formula, space group, case, measured, method, remark, result
orthorhombic Ni₅Cu₈Te₂, "Amm2, #38", -, -, r2SCAN, the magnetic order is undecided, largest atomic moment 0.15 μB; magnetisation 0.02 T; size of the spin polarisation at Fermi level 8 %; lead of parallel spins over the best other order 1 meV per magnetic atom
hexagonal TaN, "P6̄m2, #187", -, TaN (hexagonal): Young's modulus 590 GPa, r2SCAN, -, shear modulus 230 GPa; Young's modulus 566 GPa
LuAlO3, Ia-3, -, -, an estimate of Ce³⁺'s light (r²SCAN+U ΔSCF and a learned potential's force constants), -, estimated Stokes shift of Ce³⁺ 0.26 eV; estimated width of each of Ce³⁺'s two emission bands at 300 K 221 meV
monoclinic Pd₅B₂, "C2/c, #15", (111̄) face, -, r2SCAN, -, work function 4.8 eV